Relaxed structures from a DFT study of Ag on Zn's site in ZnS (F-43m)

They can include metastable forms and reference structures, such as a clean host or a free molecule. Learned potentials proposed many of the starting structures, and made any amorphous part.

A periodic cell (AgS27Zn26, charge -1), relaxed in DD-RSH-CAM with forces of up to 0.16 eV/Å left:
54
Lattice="-8.0852 0 8.0852 0 8.0852 8.0852 -8.0852 8.0852 0" pbc="T T T"
S -4.043 4.038 4.045
S -6.731 6.731 4.041
S -9.435 9.43 4.044
Zn -5.394 5.393 5.395
Zn -8.084 8.085 5.382
Zn -10.778 10.778 5.394
S -6.731 4.032 6.737
S -9.438 6.732 6.737
S -4.041 6.729 6.736
S -12.131 9.43 6.733
S -6.732 9.432 6.733
S -9.434 12.126 6.736
Ag -8.094 0.072 8.081
Zn -8.083 5.383 8.083
Zn -10.792 8.089 8.086
Zn -5.382 8.085 8.086
Zn -13.474 10.778 8.104
Zn -8.082 10.792 8.084
Zn -10.769 13.487 8.101
S -9.432 4.041 9.437
S -12.129 6.727 9.434
S -6.735 6.729 9.44
S -9.434 9.434 9.435
S -4.041 9.429 9.438
S -12.122 12.13 9.426
S -6.733 12.127 9.436
S -14.736 9.506 9.519
S -9.484 14.757 9.49
Zn -10.778 5.393 10.777
Zn -13.472 8.097 10.78
Zn -8.085 8.089 10.79
Zn -16.157 10.777 10.777
Zn -10.792 10.79 10.79
Zn -5.393 10.778 10.778
Zn -13.464 13.467 10.792
Zn -8.099 13.484 10.774
Zn -10.766 16.152 10.768
S -9.43 6.726 12.128
S -12.128 9.426 12.133
S -6.73 9.429 12.133
S -14.835 12.128 12.128
S -9.429 12.127 12.125
S -12.123 14.833 12.125
Zn -10.779 8.093 13.473
Zn -13.467 10.797 13.465
Zn -8.099 10.781 13.473
Zn -16.153 13.486 13.488
Zn -10.791 13.468 13.465
Zn -13.485 16.148 13.486
S -9.523 9.515 14.73
S -12.125 12.125 14.832
S -14.77 14.764 14.773
Zn -10.777 10.78 16.159
Zn -13.484 13.484 16.152

A periodic cell (AgS27Zn26, net moment 1 μB), relaxed in DD-RSH-CAM:
54
Lattice="-8.0852 0 8.0852 0 8.0852 8.0852 -8.0852 8.0852 0" pbc="T T T"
Zn -5.373 5.378 0.031
Zn -2.677 0.037 2.679
Zn -5.38 2.689 2.702
Zn -8.049 5.377 2.72
S -4.046 4.046 4.047
S -6.722 6.749 4.04
S -9.419 9.437 4.042
Zn -5.408 0.035 5.406
Zn -8.098 2.731 5.385
Zn -2.705 2.689 5.383
Zn -10.777 5.41 5.395
Zn -5.389 5.404 5.393
Zn -0.037 5.377 5.37
Zn -8.076 8.091 5.389
S -6.732 4.051 6.737
S -4.036 6.75 6.728
S -9.433 6.753 6.743
S -6.732 9.44 6.736
S -9.44 12.11 6.733
S -12.136 9.439 6.75
Ag -8.086 0.031 8.087
Zn -10.779 2.728 8.073
Zn -5.388 2.728 8.103
Zn -8.083 5.4 8.082
Zn -2.711 5.382 8.052
Zn -10.788 8.094 8.094
Zn -5.388 8.091 8.078
Zn -8.083 10.783 8.085
S -9.432 4.06 9.435
S -12.134 6.745 9.443
S -6.741 6.75 9.435
S -9.434 9.441 9.434
S -4.036 9.437 9.419
S -6.729 12.112 9.442
S -12.116 12.154 9.441
S -14.752 9.519 9.513
S -9.457 14.732 9.467
Zn -8.077 2.731 10.786
Zn -10.785 5.4 10.78
Zn -5.393 5.41 10.778
Zn -13.466 8.12 10.788
Zn -8.093 8.095 10.785
Zn -10.783 10.792 10.784
S -9.443 6.744 12.128
S -6.747 9.441 12.134
S -12.127 9.455 12.133
S -14.817 12.154 12.135
S -9.442 12.152 12.12
S -12.125 14.852 12.128
Zn -10.783 8.118 13.467
Zn -13.474 10.797 13.473
S -9.504 9.521 14.746
S -12.133 12.151 14.818
S -14.798 14.732 14.793

A periodic cell (AgS27Zn26, charge +1), relaxed in DD-RSH-CAM:
54
Lattice="-8.0852 0 8.0852 0 8.0852 8.0852 -8.0852 8.0852 0" pbc="T T T"
Zn -5.386 5.359 0.031
Zn -2.679 0.032 2.671
Zn -8.031 5.337 2.737
Zn -2.721 5.387 2.686
Zn -5.398 8.097 2.703
S -4.051 4.017 4.036
S -6.73 6.726 4.046
S -9.427 9.418 4.032
Zn -0.07 5.336 5.328
Zn -5.426 0.031 5.397
Zn -8.089 2.733 5.37
Zn -2.72 2.668 5.377
Zn -10.783 5.406 5.393
Zn -5.381 5.388 5.384
Zn -8.083 8.076 5.387
Zn -5.396 10.773 5.381
S -6.745 4.048 6.731
S -9.443 6.74 6.732
S -4.035 6.734 6.727
S -12.154 9.412 6.747
S -6.74 9.426 6.726
S -9.449 12.085 6.724
Zn -2.72 5.357 8.037
Zn -10.783 2.719 8.071
Zn -5.406 2.719 8.079
Zn -8.095 5.4 8.077
Zn -10.79 8.076 8.088
Zn -5.397 8.077 8.066
Zn -8.095 10.755 8.078
Ag -8.097 16.134 8.078
S -9.445 4.048 9.422
S -12.15 6.732 9.429
S -6.745 6.741 9.423
S -9.447 9.424 9.431
S -4.033 9.414 9.407
S -12.137 12.132 9.438
S -6.737 12.084 9.431
S -14.791 9.487 9.5
S -9.445 14.687 9.48
Zn -8.103 2.734 10.784
Zn -5.407 5.408 10.762
Zn -8.105 8.076 10.769
Zn -10.791 10.774 10.774
Zn -5.382 10.753 10.778
S -9.459 6.727 12.111
S -12.138 9.44 12.116
S -6.762 9.42 12.124
S -14.81 12.129 12.117
S -9.46 12.134 12.121
S -12.136 14.838 12.12
Zn -10.793 8.101 13.449
S -9.482 9.485 14.74
S -12.139 12.135 14.804
S -14.831 14.688 14.759

A periodic cell (AgS27Zn26, charge +1), relaxed in DD-RSH-CAM:
54
Lattice="-8.0852 0 8.0852 0 8.0852 8.0852 -8.0852 8.0852 0" pbc="T T T"
Zn -5.375 5.363 0.039
Zn -2.721 0.044 2.714
Zn -0.028 2.709 2.702
Zn -8.029 5.351 2.738
Zn -2.714 5.364 2.678
Zn -5.361 8.061 2.735
S -4.051 4.017 4.035
S -9.435 9.424 4.047
S -6.727 6.725 4.059
Zn -0.078 5.355 5.332
Zn -2.739 8.071 5.338
Zn -5.385 0.047 5.352
Zn -2.71 2.685 5.386
Zn -10.783 5.407 5.391
Zn -5.389 5.365 5.391
Zn -8.088 8.079 5.392
Zn -5.403 10.775 5.39
S -6.757 4.031 6.74
S -9.444 6.742 6.734
S -4.05 6.728 6.72
S -12.143 9.422 6.736
S -6.738 9.422 6.729
S -9.436 12.109 6.738
Zn -2.728 5.365 8.028
Zn -5.4 2.7 8.063
Zn -8.095 5.404 8.076
Zn -10.793 8.078 8.083
Zn -5.395 8.079 8.07
Zn -8.094 10.752 8.078
Zn -2.704 10.782 8.08
S -9.433 4.03 9.411
S -12.135 6.726 9.434
S -6.744 6.742 9.419
S -9.45 9.42 9.427
S -4.044 9.422 9.417
S -12.14 12.129 9.435
S -6.75 12.107 9.418
S -14.757 9.445 9.523
S -9.492 14.731 9.512
Zn -5.408 5.413 10.765
Zn -8.101 8.078 10.764
Zn -10.781 10.775 10.767
Zn -5.392 10.768 10.766
S -9.463 6.728 12.098
S -6.754 9.427 12.108
S -12.138 9.454 12.117
S -14.821 12.13 12.121
S -9.453 12.132 12.119
S -12.137 14.826 12.122
Zn -8.084 10.793 13.451
S -9.512 9.449 14.719
S -14.777 14.733 14.731
S -12.137 12.13 14.808
Ag -8.096 8.096 16.166
